formula & space group & case & theory & remark & result & expt. \\
\hline
Cr3C & Pnma & - & DFT (LDA) & - & electronic DOS in a window of about ±0.4 eV centered on the Fermi energy 0.847 states/eV per atom & - \\
TaNb3N4 & Imm2 & - & revPBE & - & heat of formation -1.2 eV atom⁻¹ & - \\
Pt2CuAl6 & I4/mmm & +1.5% biaxial strain in (001), no Poisson relaxation & DFT (PBE) & without LO-TO splitting & highest phonon wavenumber at q = 0 (without LO–TO splitting) 282 cm⁻¹ & - \\
ZrSi5N8 & I-4 & keeping the GeSi5N8 lattice & DFT (PBE) & - & theoretical lowest direct band-gap energy E_dir 3.567 eV & - \\
Ga8Te3Se3S2 & P3m1 & - & PBE+D3(BJ) & doubtful: the gap is so narrow that the bands may be inverted & electron effective mass m* 0.11 m0 & - \\
Sc2In2Al3N7 & R3m & - & DFT (r2SCAN) & - & average volume per atom 10 Å³/atom & - \\
KCuCl2 & P4/mmm & - & DFT (PBEsol) & doubtful: the gap is so narrow that the bands may be crossed or inverted & theoretical electronic band gap 0.1 eV & - \\
scandium niobate (ScNbO4) & P-4m2 & external pressure of 9 GPa & GW (G0W0@PBE) & doubtful: the step to a band edge, which was taken from another method's bands, may not hold here & theoretical electronic band gap 3.0 eV & ScNbO4 (monoclinic wolframite-type, P2/c) at ambient pressure: band gap = 4.8 eV (powder, UV-vis diffuse reflectance) \\
WMoGe2Si2 & Cm & - & BLYP & - & electronic DOS in a window of about ±0.4 eV centered on the Fermi energy 0.206 states/eV per atom & - \\
InBa2NbO6 & P4/mmm & at 1.5 GPa & DFT (r2SCAN) & - & cell length a 4.131 Å; c-axis lattice parameter 8.398 Å; ρ 6.701 g/cm3; average distance from each atom to its closest neighbor 2.179 Å; distance from barium to the closest atom in its first coordination shell 2.841 Å; maximum first-shell Ba–neighbour separation r_max 3.054 Å & - \\
HfNbO4 & Pmn21 & external pressure of 2 GPa & PET-MAD-S 1.6 (machine-learned potential) & - & average volume per atom 12 Å³/atom & - \\
ThCr2Si2-type BaPd2As2 & - & +3.6% isotropic strain within the (001) plane & DFT (PBEsol) & - & electronic DOS in a window of about ±0.2 eV centered on the Fermi energy 0.441 states/eV per atom; E_strained − E_unstrained 20.22 meV per atom; mean in-plane stress (negative in compression) 4.241 GPa & - \\